First-principles data

When Cu18Zn2O15 (space group I-4) is calculated with r2SCAN+rVV10, the bulk modulus is 141 GPa. When triclinic NiAl$_3$O$_4$(OH)$_4$ (space group P$\bar{1}$, triclinic) (double counting: following, kelvin: 600) is calculated with PBEsol+DMFT at 600 K, the magnetic ions' share of the states at the poorer edge of the gap by DMFT, taken as 0 if there is no gap or a wide band sets it is 44 %. When γ''-iron mononitride is calculated with DFT-PBEsol, the volume is 9 Å³/atom. When FeN (F-43m) is measured, the volume is 9.99 Å³/atom (diffraction). We ran DFT-r2SCAN on monoclinic BaZnSbTe$_4$ (space group Pm, monoclinic) and found that its energy of formation is -0.8 eV/atom. We ran r2SCAN+rVV10 on orthorhombic ordered NiSb$_{0.5}$P$_{0.5}$ (space group Pbcm, orthorhombic) and found that its density is 7.72 g/cm³, its energy above competing phases is 82 meV/atom, its cohesive energy is 4.36 eV/atom and its states at Fermi level is 0.48 per eV per atom. We ran DFT-r2SCAN on monoclinic Mg$_3$Ga$_2$N$_4$ (space group C2/c, monoclinic) and found that its volume is 11 Å³/atom. We ran r2SCAN+rVV10 on BaBiS2F (space group P4/nmm) and found that its net moment is 0.0 μB/atom. When monoclinic SrTcO$_3$ (space group C2/c, monoclinic) is calculated with DFT-HSE06, the calculated band gap is 2.8 eV. When monoclinic Ba$_4$CuN$_3$ (space group P2/m, monoclinic) is calculated with DFT-r2SCAN, the energy of formation is -0.5 eV/atom. We ran DFT-r2SCAN on RuTaO5 (space group Pbam) and found that its energy of formation is -2.0 eV/atom. When hexagonal Rb$_3$AgO (space group P6$_3$/mmc, hexagonal) is calculated with DFT-HSE06, the calculated least direct gap is 1.91 eV. When triclinic Ge$_5$C$_2$F$_2$ (space group P1, triclinic) is calculated with r2SCAN+rVV10, the density is 4.52 g/cm³, the energy above competing phases is 86 meV/atom, the cohesive energy is 4.82 eV/atom and the states at Fermi level is 0.02 per eV per atom. When monoclinic CuNb$_2$Te$_4$ (space group Pm, monoclinic) is calculated with r2SCAN+DMFT at 600 K with a fixed double counting, the magnetic ions' share of the states at the poorer edge of the gap by DMFT, taken as 0 if there is no gap or a wide band sets it is 0.00 %. When In3WN5 (space group P21) is calculated with DFT-r2SCAN, the net moment is 0.0 μB/atom. We ran DFT-r2SCAN on orthorhombic Ca$_3$ZrO$_5$ (space group Cmc2$_1$, orthorhombic) and found that its energy of formation is -3.4 eV/atom. We ran DFT-r2SCAN on Be2AlF7 (space group R-3) and found that its net moment is 0.0 μB/atom. When CuRuO5 (space group I4/mmm) is calculated with r2SCAN+rVV10, the density is 4.12 g/cm³, the energy above competing phases is 377 meV/atom and the cohesive energy is 4.01 eV/atom. When orthorhombic La$_3$Co$_4$Ni$_{11}$ (space group Cmmm, orthorhombic) is calculated with PBEsol+DMFT at 600 K with a fixed double counting, paramagnetic, the paramagnet's gap by DMFT is 0.0 eV, the mass enhancement by DMFT is 2.06, the electronic heat capacity coefficient γ by DMFT, per formula unit is 185.6 mJ/(mol K²), the largest instantaneous local moment along one axis by DMFT is 1.62 μB and the paramagnet's largest lasting local moment along one axis by DMFT is 0.89 μB. When cubic V$_3$ZnN (space group Pm$\bar{3}$m, cubic) (spin-unpolarized) is calculated with DFT-r2SCAN, the volume is 12 Å³/atom. We ran DFT-r2SCAN on rhombohedral Hf$_2$NbFe (space group R$\bar{3}$m, rhombohedral) and found that its density is 11.33 g/cm³, its energy above competing phases is 59 meV/atom, its cohesive energy is 5.99 eV/atom and its states at Fermi level is 0.65 per eV per atom. When monoclinic Cr$_3$Te$_4$ (space group C2/m, monoclinic) is calculated with DFT-r2SCAN, the energy of formation is -0.5 eV/atom. We ran r2SCAN+rVV10 on Hf6AlP2 (space group Ibam) and found that its energy of formation is -0.8 eV/atom. We ran DFT-r2SCAN on YCo3Ag3 (space group Cmcm) (remark: the magnetic order is undecided) and found that its magnetisation is 0.54 T, its size of the spin polarisation at Fermi level is 39 % and its lead of parallel spins over the best other order is 0.0 meV per magnetic atom. We ran DFT-r2SCAN on orthorhombic BaMn$_3$Se$_4$ (space group Cmcm, orthorhombic) and found that its net moment is 0.0 μB/atom.